{"formula": "ordered W0.5Mo0.5O3", "sg": "P4/mmm", "case": "under an applied pressure of 4 GPa", "xc": "vdW-DF-cx", "average volume per atom [A^3/atom]": 13.7}
{"formula": "GaAlAsBi", "sg": "I212121", "xc": "DFT-LDA", "lowest zone-center optical phonon frequency (negative if imaginary) [cm⁻¹]": 50.77}
{"formula": "zinc-blende PbSe", "xc": "GFN1-xTB (tight binding)", "average volume per atom [A^3/atom]": 36.7, "measured": "PbSe (Fm-3m): volume = 28.71 Å³/atom (diffraction)"}
{"formula": "ordered ZnS0.5Te0.5", "sg": "P-4m2", "xc": "PET-OMat-S (machine-learned potential)", "remark": "without LO-TO splitting", "top zone-centre optical mode [cm⁻¹]": 247}
{"formula": "K3Br2I", "sg": "P-6m2", "case": "fixed Tl3Br2I cell", "xc": "DFT (PBEsol)", "average distance from each atom to its closest neighbor [angstrom]": 3.306, "average distance from the K site to its 6 nearest neighbors [angstrom]": 3.337}
{"formula": "CrCuSeTe", "sg": "P3m1", "xc": "DFT (PBEsol)", "unit-cell edge length a [angstrom]": 3.879, "cell length c [angstrom]": 5.737, "ρ [g/cm³]": 7.154, "average distance from each atom to its closest neighbor [angstrom]": 2.631, "shortest Te–neighbor distance in the first coordination shell [angstrom]": 2.704, "longest Te–neighbour distance in the first coordination sphere [angstrom]": 2.706}
{"formula": "Cu3Al", "sg": "P4/mmm", "case": "-3% uniaxial strain along [001]", "xc": "PET-OMat-S (machine-learned potential)", "remark": "without LO-TO splitting", "top zone-centre optical mode [cm⁻¹]": 291}
{"formula": "MnCo", "sg": "Pm-3m", "case": "+3% (111) biaxial strain", "xc": "DFT (PBEsol)", "unit-cell edge length a [angstrom]": 2.851, "ρ [g/cm³]": 8.169, "average distance from each atom to its closest neighbor [angstrom]": 2.395, "shortest Mn–neighbor distance in the first coordination shell [angstrom]": 2.395, "longest Mn–neighbour distance in the first coordination sphere [angstrom]": 2.494, "strain perpendicular to the (111) plane [%]": -1.555}
{"formula": "Ni2AgSn", "sg": "Fm-3m", "case": "+1.6% biaxial strain in the (111) plane", "xc": "optB88-vdW", "D(EF) [states/eV per atom]": 0.591, "average band velocity magnitude at EF [10⁵ m/s]": 6.068}
{"formula": "HfZrCoP", "sg": "P21/m", "xc": "DFT (PBE)", "average distance from the Co site to its 2 nearest neighbors [angstrom]": 2.313}
{"formula": "In", "sg": "R-3m", "xc": "WC", "remark": "doubtful", "density of states N(E) averaged over approximately EF ± 0.4 eV [states/eV per atom]": 0.453}
{"formula": "In2AlSbAs2", "sg": "P3m1", "case": "+1.6% biaxial strain in the (0001) plane, other dimensions held", "xc": "DFT (PBEsol)", "theoretical band-gap energy [eV]": 0.00}
{"formula": "Ga2SeTe2", "case": "nanosheet, fixed Sc2SeTe2 cell", "xc": "DFT (PBE)", "lowest zone-center optical phonon frequency (negative if imaginary) [cm⁻¹]": -119.5}
{"formula": "MoTi4V2N7", "sg": "R3m", "xc": "rVV10", "remark": "doubtful: it includes the strain energy of another functional's geometry", "ΔEf [eV per atom]": -1.33}
{"formula": "CuCrS2", "sg": "P-3m1", "xc": "r2SCAN meta-GGA", "theoretical band-gap energy [eV]": 0.52, "measured": "CuCrS2 (R3m): band gap = 0.83 eV (nanostructure, UV-vis-NIR absorption)"}
{"formula": "VSSe", "sg": "P-6m2", "xc": "DFT-LDA", "net magnetic moment μ [μB per atom]": 0.14}
{"formula": "ordered Cd0.5Hg0.5Se0.5Te0.5", "sg": "P3m1", "case": "ε_[0001] = -1%, uniaxial", "xc": "r2SCAN meta-GGA", "E_strained − E_unstrained [meV atom⁻¹]": 0.602, "applied uniaxial stress (σ > 0 for tension) [GPa]": -0.549}
{"formula": "Nb2O5", "sg": "Pmmn", "xc": "BLYP", "harmonic mean of the directional hole effective masses [mₑ]": 2.232}
{"formula": "AgIn4", "sg": "I4/mmm", "xc": "DFT (PBE)", "ρ [g/cm³]": 7.526, "average distance from each atom to its closest neighbor [angstrom]": 3.174, "unit-cell edge length a [angstrom]": 3.386, "cell length c [angstrom]": 21.83, "average distance from the Ag site to its 8 nearest neighbors [angstrom]": 3.038}
{"formula": "Ga2AlP2Sb", "sg": "P3m1", "xc": "PET-OMat-S (machine-learned potential)", "bulk modulus K [GPa]": 62}
{"formula": "Rb2AgFeF6", "sg": "I4/mmm", "xc": "PBE+U", "net magnetic moment μ [μB per atom]": 0.00}
{"formula": "layered LiNbO2", "xc": "DFT (PBEsol)", "lowest zone-center optical phonon frequency (negative if imaginary) [cm⁻¹]": 70.54}
{"formula": "KI", "sg": "Pm-3m", "xc": "MACE-MPA-0 (machine-learned potential)", "average volume per atom [A^3/atom]": 41.1, "measured": "KI (Fm-3m): volume = 43.78 Å³/atom (diffraction)"}
{"formula": "NiSi2", "sg": "Fm-3m", "xc": "DFT (PBE)", "density of states N(E) averaged over approximately EF ± 0.2 eV [states/eV per atom]": 0.304, "average band velocity magnitude at EF [10⁵ m/s]": 6.913}